Simulation summary

Anh-B (Mg₁₄Si₅O₂₄), under biaxial strain of +1% in the (001) plane
functional: HSE06
unit cell dimension a: 10.16 angstrom
length of lattice vector b: 14.32 angstrom
c: 5.838 angstrom
density: 3.380 g/cm3
average nearest-neighbor distance ⟨d_NN⟩: 1.821 angstrom
shortest Mg nearest-neighbour distance: 1.997 angstrom
measured: Mg14Si5O24 (Pbam): a = 10.048, b = 14.178, c = 5.868 Å (diffraction, on the paper's own axes); unstrained Mg14Si5O24 (anhydrous B, Pbam): density 3.435 g/cm³ (from X-ray cell)

Ag2 Cd1 Se3 Si1 Te1 (space group No. 8), at p = 0.5 GPa
functional: HSE06
theoretical lowest direct bandgap: 1.298 eV
hole effective mass (harmonic mean over directions): 0.811 m0

infinite-layer SrCuO₂ (space group No. 123), at p = 4 GPa
functional: r2SCAN
volume per atom: 12.7 Å³/atom

ordered LaZnAl₀.₇₅In₀.₂₅ (space group No. 6)
functional: HSE06
ΔH_f: -0.52 eV per atom

Ga3 Mg4 Sn1 Sr4 (space group No. 6)
functional: LAK
remark: doubtful: it includes the strain energy of another functional's geometry
ΔH_f: -0.36 eV per atom

Cu1 In1 Rh1 Zr1 (space group No. 216)
functional: HSE06
theoretical E_g: 0.00 eV

Mg2La3AlO8 (space group Amm2)
functional: r2SCAN
theoretical lowest direct bandgap: 2.820 eV

Co1 Rh5 (space group No. 164), under biaxial strain of -0.5% in the (0001) plane
functional: HSE06
magnetization M: 0.57 Bohr magnetons per atom

digallium pentatelluride (space group No. 36), [100] axis strained by +1.6%, remaining dimensions unchanged
functional: HSE06+D3
theoretical lowest direct bandgap: 1.407 eV
measured: Ga2Te5 (I4/m): smallest direct gap 1.36 eV (film, optical absorption corrected for scattering)

Al1 Ni4 Ti5 (space group No. 123)
functional: PBEsol
ΔH_f: -0.37 eV per atom

C3 Nb2 Ta2 Ti2 (space group No. 12)
functional: MACE-MPA-0 (machine-learned potential)
remark: without LO-TO splitting
highest optical phonon frequency at Γ: 607 cm⁻¹

wurtzite HgTe (space group P63mc)
functional: r2SCAN+rVV10
shear modulus (VRH average): 12.58 GPa
Young's modulus E in the Hill approximation: 34.35 GPa
C11: 59.80 GPa
C12: 37.04 GPa
C13: 28.41 GPa
C33: 73.81 GPa
measured: HgTe (F-43m): shear modulus 14.6 GPa (290 K, Hill average from single-crystal stiffnesses), Young's modulus 39.4 GPa (290 K, Hill average from single-crystal stiffnesses)

VAlO3 (space group P63/mmc)
functional: r2SCAN+rVV10
largest on-site spin moment: 1.854 μ_B

Au3 Cu2 (space group No. 166)
functional: PBEsol
lowest zone-centre optic mode frequency (negative when imaginary): 41.05 cm⁻¹

lithium metaarsenite (space group No. 129)
functional: rev-vdW-DF2
lowest zone-centre optic mode frequency (negative when imaginary): -370.9 cm⁻¹
R(589 nm): 28.54 %
index of refraction at 589 nm: 3.133
extinction coefficient at 589 nm: 0.676
index of refraction at 193 nm: 1.657
extinction coefficient at 193 nm: 1.325

ordered Si₀.₅Ge₀.₅ (space group No. 115), under biaxial strain of +1% in the (100) plane
functional: PET-OMat-S (machine-learned potential)
energy difference ΔE with respect to the unstrained lattice: 2.194 meV per atom
average in-plane stress (tensile positive): 1.614 GPa